Calculated properties

When PtNi3Ge4 [Pm] is calculated with r²SCAN, the DOS near EF (about ±0.2 eV) is 0.315 states/eV per atom.
When Hf3PtSe8 [P1] (P1 configuration) is calculated with PET-OMAD-S+D3(BJ) (machine-learned potential), the compression modulus is 45 GPa.
When alpha-BFO (biaxial ε∥ = -1%, (11-20) plane) is calculated with mTASK, the largest local magnetic moment (spin contribution) is 4.192 Bohr magnetons. Experiment gives unstrained BiFeO3 (rhombohedrally distorted perovskite, R3c) an ordered moment of 4.11 μB (single crystal, for Fe).
When Ti2NbTe4 [C2/m] (+0.75% biaxial strain in the (001) plane) is calculated with PET-OMat-S (machine-learned potential), the volume is 24.7 Å3/atom.
When NaBaZrNbO6 [F-43m] is calculated with GGA-PBEsol, the crystal density is 5.414 g/cm³, the average nearest-neighbor distance is 2.175 angstrom, the cell parameter a is 8.145 angstrom and the mean distance d_avg of the 6 nearest atoms from the Zr site is 2.087 angstrom.
We ran rVV10 on C10H18Br2N4Te2Sn [P-1] and found that its enthalpy of formation is -0.15 eV/atom.
We ran HSE06+D3(BJ) on C4Cl3CoO4Ge [R3] (at 2 GPa) and found that its calculated band gap Eg is 4.60 eV.
When CsGeO [I4/mmm] is calculated with r²SCAN, the volume is 31.5 Å3/atom.
We ran GGA-PBEsol on CuCdHgGaTe4 [I-4] and found that its enthalpy of formation is -0.22 eV/atom.
We ran r²SCAN+D3(BJ) on C44H34N2O6 [P-1] (remark: doubtful: it includes the strain energy of another functional's geometry) and found that its enthalpy of formation is -0.20 eV/atom.
When Cu2ScInS4 [P2221] is calculated with MACE-MPA-0 (machine-learned potential), the G_VRH is 16.48 GPa, the Hill-averaged Young's modulus is 45.53 GPa, the ν (Hill average) is 0.381, the longitudinal acoustic velocity (polycrystalline average) is 4.645 km s⁻¹, the transverse sound velocity vt of the polycrystalline aggregate is 2.036 km s⁻¹ and the ΘD (elastic) is 245.5 K.
We ran MS2 on BiGaSeO6 [P312] and found that its directionally averaged hole effective mass (harmonic mean) is 0.529 mₑ.
We ran GGA-PBEsol on Y3NiZn2Al3 [P-62m] (+2% axial strain in the [0001] direction) (remark: doubtful) and found that its strain-induced change in total energy is 0.669 meV/atom.
We ran HISS on ditantalum silicide [I4/mcm] and found that its volume is 15.9 Å3/atom.
When Mn2SnPb3 [Fmm2] (biaxial ε∥ = +1.2%, (001) plane) is calculated with PET-OMat-S (machine-learned potential), the strain-induced change in total energy is 1.723 meV/atom and the avg. in-plane stress (+ = tension) is 0.999 GPa.
When Mg4Pt3Al [P4/mmm] is calculated with PET-OMat-S (machine-learned potential), the compression modulus is 104 GPa.
We ran SevenNet-l3i5 (machine-learned potential) on CeZrSbO6 [P312] and found that its lowest optical phonon frequency at Γ (imaginary shown as negative) is 88.97 cm-1.
We ran GLLB-SC on PbMg2ZnTe4 [Pmm2] and found that its directionally averaged hole effective mass (harmonic mean) is 0.569 mₑ.
We ran LDA on GeSb4Se7 [P-3m1] and found that its volume is 24.5 Å3/atom.
When InMnOSe [P4/nmm] is calculated with r²SCAN, the enthalpy of formation is -0.90 eV/atom.
We ran GGA-PBEsol on LaAu4Al3 [P4/mmm] and found that its enthalpy of formation is -0.56 eV/atom.
When CdGa3 [Cmmm] (+2% axial strain in the [010] direction) is calculated with WC+SOC, the calculated band gap Eg is 0.00 eV.
We ran BEEF-vdW on mercuric sulfide [R3m] and found that its volume is 27.9 Å3/atom. When HgS (F-43m) is measured, the volume is 25.05 Å³/atom (diffraction).
We ran GGA-PBEsol on CoPt2Cu2 [P-3m1] and found that its magnetic moment is 0.44 μB/atom.
We ran AM05 on Cr7Pb [I4/mmm] (remark: doubtful: it includes the strain energy of another functional's geometry) and found that its enthalpy of formation is 0.35 eV/atom.
We ran PBEsol+DMFT on Ni10HgAu [C2/m] and found that its calculated band gap Eg is 0.00 eV.
We ran SevenNet-l3i5 (machine-learned potential) on Ca2SrCuO4 [Cmmm] (remark: without LO-TO splitting) and found that its ω_max(Γ) is 723 cm-1.
We ran SevenNet-l3i5 (machine-learned potential) on BaHSeBr [P63mc] and found that its lowest optical phonon frequency at Γ (imaginary shown as negative) is 23.97 cm-1.
We ran HSE06+D3(BJ) on C14H10P2 [P21/c] and found that its calculated band gap Eg is 2.95 eV.
We ran mBEEF on Mo4ReS9Te [Cm] and found that its magnetic moment is 0.03 μB/atom.
We ran GW (G₀W₀@r²SCAN) on carbon dioxide-III [Cmce] and found that its calculated Eg (direct) is 11.26 eV.
We ran PET-MAD-S 1.6 (machine-learned potential) on cubic perovskite cesium magnesium fluoride (P4/mbm symmetry prior to optimization) and found that its volume is 14.7 Å3/atom.